ilmenite-type ZnTiO$_3$ (No. 148), point defect Au$_{Zn}$, 1 of 8 replaced by HISS (remark: doubtful) → calculated widest band gap in the vicinity of the Fermi level 2.837 eV [expt.: undoped ZnTiO3 (R-3): band gap 3.06 eV]
CdSiP$_2$ (No. 122) by SCAN+rVV10 → calculated widest band gap in the vicinity of the Fermi level 1.577 eV, calculated E$_{LUMO}$ − E$_{HOMO}$ 1.577 eV [expt.: band gap 2.2 eV]
Hf2N2O (C2/m), C substituting for N (next to 4 Hf and 1 N), 8.33% C by DFT (r2SCAN) → calculated widest band gap in the vicinity of the Fermi level 0.966 eV, calculated E$_{LUMO}$ − E$_{HOMO}$ 0.801 eV
Cs2V5O13 (I4mm), S substituting for O (site 4 of 4), 1 in 26 by hybrid DFT (HSE06) → calculated widest band gap in the vicinity of the Fermi level 2.385 eV, calculated E$_{LUMO}$ − E$_{HOMO}$ 2.385 eV, total magnetization of the cell 2 Bohr magnetons, highest spin magnetic moment among all atomic sites 0.717 Bohr magnetons